{"compound": "InAlSe3 (indium aluminum selenide)", "space_group": "No. 194", "system": "at the lattice parameters of InAlS3", "method": "GGA-PBE", "bulk modulus [GPa]": 122}
{"compound": "half-Heusler lanthanum platinum bismuthide", "space_group": "No. 216", "method": "GGA-PBEsol", "bulk modulus [GPa]": 88}
{"compound": "Cd2OFCl", "space_group": "No. 67", "method": "SevenNet-l3i5 (machine-learned potential)", "bulk modulus [GPa]": 38}
{"compound": "B2 HfRu", "space_group": "Pm-3m", "method": "GGA-PBEsol", "bulk modulus [GPa]": 215}
{"compound": "CsCl-type SiCo", "space_group": "No. 221", "method": "MACE-MPA-0 (machine-learned potential)", "remark": "doubtful: the cell is unstable against strain in DFT", "bulk modulus [GPa]": 264, "observed": "SiCo (P213): bulk modulus = 207 GPa"}
{"compound": "Cu3Au-type NaPb3", "method": "r²SCAN", "bulk modulus [GPa]": 37}
{"compound": "niobium monocarbide (NbC)", "space_group": "No. 225", "system": "at the lattice parameters of HfC", "method": "GGA-PBE", "bulk modulus [GPa]": 184, "observed": "unstrained NbC (NaCl type, Fm-3m): bulk modulus = 311 GPa"}
{"compound": "HfTi2TaO8 (hafnium titanium tantalum oxide)", "space_group": "No. 65", "method": "CHGNet 0.3.0 (machine-learned potential)", "bulk modulus [GPa]": 180}
{"compound": "CoPd2NiGe4 (cobalt palladium nickel germanide)", "space_group": "No. 6", "method": "LDA", "bulk modulus [GPa]": 166}
{"compound": "hafnium diselenide (HfSe2)", "space_group": "No. 164", "system": "at the lattice parameters of HfS2", "method": "PBE+D3(BJ)", "bulk modulus [GPa]": 70}
{"compound": "HfNb5N6 (hafnium niobium nitride)", "space_group": "No. 162", "method": "MACE-MPA-0 (machine-learned potential)", "bulk modulus [GPa]": 362}
{"compound": "Sr2ScTaO6", "space_group": "Amm2", "method": "MACE-MPA-0 (machine-learned potential)", "bulk modulus [GPa]": 133}
{"compound": "AlYO3 (aluminum yttrium oxide)", "space_group": "No. 156", "method": "GGA-PBE", "bulk modulus [GPa]": 80, "observed": "AlYO3 (GdFeO3-type perovskite, Pnma): bulk modulus = 192 GPa (isothermal, from high-pressure compression)"}
{"compound": "B1 barium monoxide", "method": "r²SCAN", "bulk modulus [GPa]": 75, "observed": "bulk modulus = 70.7 GPa (298 K, adiabatic)"}
{"compound": "PdNi5 intermetallic", "space_group": "No. 187", "method": "SevenNet-l3i5 (machine-learned potential)", "bulk modulus [GPa]": 222}
{"compound": "ordered W0.5Mo0.5SeTe", "space_group": "No. 187", "method": "rev-vdW-DF2", "bulk modulus [GPa]": 46}
{"compound": "GaScO3 (gallium scandium oxide)", "space_group": "No. 155", "method": "SevenNet-0 (machine-learned potential)", "bulk modulus [GPa]": 190}
{"compound": "GaBAsSb", "space_group": "No. 160", "method": "PBE+D3", "bulk modulus [GPa]": 76}
{"compound": "zinc(II) selenide (ZnSe)", "space_group": "No. 186", "system": "at the lattice parameters of ZnS", "method": "LDA", "bulk modulus [GPa]": 136, "observed": "unstrained ZnSe (F-43m): bulk modulus = 62.5 GPa"}
{"compound": "SiGe", "space_group": "P63/mmc", "method": "r²SCAN", "bulk modulus [GPa]": 80}
{"compound": "SmNiFeSn2 intermetallic", "space_group": "No. 119", "method": "MACE-MPA-0 (machine-learned potential)", "bulk modulus [GPa]": 77}
{"compound": "GaBNAs", "space_group": "No. 160", "method": "PET-OMat-S (machine-learned potential)", "bulk modulus [GPa]": 129}
{"compound": "MnFePtNi intermetallic", "space_group": "No. 156", "method": "MACE-MPA-0 (machine-learned potential)", "bulk modulus [GPa]": 145}
{"compound": "L10 FePt", "space_group": "P4/mmm", "method": "GGA-PBEsol", "bulk modulus [GPa]": 234, "observed": "FePt (L1_0 tetragonal, P4/mmm): bulk modulus = 231 GPa (300 K, high-pressure synchrotron powder XRD)"}
{"compound": "Sn3P4 (tin phosphide)", "space_group": "No. 176", "method": "PET-OMat-S (machine-learned potential)", "bulk modulus [GPa]": 36}
{"compound": "LiC (lithium carbide)", "space_group": "No. 142", "method": "GGA-PBEsol", "bulk modulus [GPa]": 43, "observed": "LiC (Immm): bulk modulus = 39 GPa (powder, synchrotron XRD in a diamond anvil cell)"}
{"compound": "In2SeS", "space_group": "R3m", "method": "PET-OMat-S+D3(BJ) (machine-learned potential)", "bulk modulus [GPa]": 29}
{"compound": "In3PAs2", "space_group": "No. 119", "method": "MACE-MPA-0 (machine-learned potential)", "bulk modulus [GPa]": 58}
{"compound": "Li2CdMn3O8", "space_group": "R-3m", "method": "MACE-MPA-0 (machine-learned potential)", "bulk modulus [GPa]": 93}
{"compound": "Pt2AuAg intermetallic", "space_group": "No. 25", "method": "EAM (force field)", "bulk modulus [GPa]": 205}
{"compound": "scandium aluminate (ScAlO3)", "space_group": "No. 8", "method": "GGA-PBEsol", "bulk modulus [GPa]": 163, "observed": "ScAlO3 (Pnma): bulk modulus = 218 GPa (isothermal equation of state from diffraction to 5.2 GPa)"}
{"compound": "BiSbSe3", "space_group": "No. 160", "method": "PET-MAD-S 1.6+D3(BJ) (machine-learned potential)", "bulk modulus [GPa]": 37}